At the r²SCAN level, diiron silicide (Fe2Si) (P-3m1, trigonal) shows an atomic volume of 11.1 Å³/atom. According to r²SCAN, K2Hf2SnO7 (Pnma, orthorhombic) has an atomic volume of 14.3 Å³/atom. According to r2SCAN+rVV10, BaAg2GeS4 (P3_121, trigonal) has an atomic volume of 24.1 Å³/atom. When BaAg2GeS4 (I-42m) is measured, the volume is 23.36 Å³/atom (diffraction). At the r²SCAN level, dicobalt germanide (Co2Ge) (Pnma, orthorhombic) shows an atomic volume of 11.3 Å³/atom. According to r²SCAN, CaHf2(CN2)2N2 (R-3m, rhombohedral) has an atomic volume of 12.9 Å³/atom. At the r²SCAN level, ScMo2N3 (R32, rhombohedral) shows an atomic volume of 10.3 Å³/atom. According to HSE06, TiSi2O6 (Fdd2) has an atomic volume of 17.9 Å³/atom. At the r²SCAN level, Ti11Ta7Sn9C12 (P31m, trigonal) shows an atomic volume of 14.5 Å³/atom.